compound & symmetry & functional & result & expt. \\
\hline
CuRhO$_{2}$ & Pmna & r2SCAN+U & computed E$_{g}$ 0.00 eV & CuRhO2 (R-3m): optical gap 1.9 eV (roughly, at an unstated temperature, by diffuse reflectance, on a powder) \\
CuBe2GaSe4 & I-4 & r2SCAN+rVV10 & shear modulus 43 GPa; Young's modulus of elasticity 110 GPa & - \\
Ti3SiC2 & P63/mmc & DFT (r2SCAN) & E$_{form}$ -0.93 eV atom⁻¹ & - \\
LaInSe$_{2}$ & Fd$\bar{3}$m & r2SCAN+rVV10 & E$_{form}$ -1.52 eV atom⁻¹ & - \\